Simulation summary

Within HSEsol, triclinic copper metavanadate (CuV2O6) (P-1, no. 2) is found to have a calculated band-gap energy of 3.4 eV.
Within HSE, Mg2GaAsN4 (Pmn21) is found to have a calculated band-gap energy of 3.6 eV.
Within r2SCAN+rVV10, orthorhombic Ba3Li4As4 (Immm, no. 71) is found to have a calculated band-gap energy of 0.2 eV.
Within HSE, triclinic Ta2LaSrO3N3 (P1, no. 1) is found to have a calculated band-gap energy of 2.0 eV.
monoclinic BiSb3Te6 (Pm, no. 6) was studied in HSE, where its calculated band-gap energy equals 0.6 eV. When BiSb3Te6 (alloy, R-3m) is measured, the band gap is 0.17 eV (FTIR absorption edge).
Within G0W0 with spin-orbit coupling, SrSc2Te4 (Pnma) is found to have a calculated band-gap energy of 1.3 eV.
Within an optimally tuned hybrid with spin-orbit coupling, CuHgTeI (Pmma) is found to have a calculated band-gap energy of 2.2 eV.
Within HSE, orthorhombic SnTi2CaO6 (Pmc2_1, no. 26) is found to have a calculated band-gap energy of 2.6 eV.